Computed values

We ran r²SCAN on VTaSi₄ (vanadium tantalum silicide) in Amm2 (remark: doubtful: it includes the strain energy of another functional's geometry) and found that its energy of formation is -0.25 eV per atom. We ran MS2 on a sheet of GeS (+1% biaxial strain in its plane) and found that its calculated smallest direct gap is 2.131 eV. When InTaCl₈ (indium tantalum chloride) in P2 (biaxial ε∥ = +1.5%, (010) plane) is calculated with PBE+D3(BJ), the energy relative to the unstrained cell is 0.445 meV/atom and the mean in-plane stress, positive in tension is 0.259 GPa. When CaHfCo₅Ni₅ intermetallic in Cmm2 (-3.6% strain applied along the [010] axis) is calculated with DFT-LDA, the net moment is 0.61 μB per atom. When ordered Sc₀.₈Ga₀.₂N in R3̄m is calculated with SevenNet-l3i5+D3(BJ) (machine-learned potential), the energy of formation is -1.73 eV per atom. We ran GGA-PBE on GaAlS₃ (gallium aluminum sulfide) in Pmn2₁ and found that its hole mass (harmonic mean over directions) is 1.248 m_e. We ran PET-OMat-S (machine-learned potential) on YRe2SiC in Cmcm (-2% biaxial strain in the (001) plane) and found that its volume is 15.4 Å³ per atom. We ran GGA-PBE on CrTa intermetallic in Cmmm and found that its density of states within about 0.2 eV of the Fermi level is 0.875 states/eV per atom, its mean Fermi velocity is 5.065 10⁵ m/s, its shear modulus (Hill average) is 74.47 GPa, its Young's modulus (Hill average) is 199.7 GPa, its Poisson's ratio (Hill average) is 0.341 and its longitudinal speed of sound in a polycrystal is 4.907 km/s. We ran GGA-PBE on a nanosheet of I1 P1 W1 (+1.5% in-plane biaxial strain) and found that its lowest optical phonon at the zone centre (negative if imaginary) is 75.91 cm⁻¹. When WMoS2Se2 in P-6m2 is calculated with DFT-LDA, the calculated band gap is 0.75 eV. When WMoS2Se2 (alloy, P63/mmc) is measured, the optical gap is 1.74 eV (nanostructure, UV-Vis absorbance). We ran GGA-PBE on GaAl3P3As in Pmm2 and found that its density is 3.075 g/cm³, its mean distance to the nearest neighbour is 2.399 Å, its lattice constant a is 3.932 Å, its lattice constant b is 3.933 Å, its lattice constant c is 11.12 Å and its mean distance from the Ga site to its 4 nearest neighbours is 2.399 Å. We ran HSE06@PBE on MgZn3Cd2O6 in Cm and found that its calculated band gap is 2.09 eV.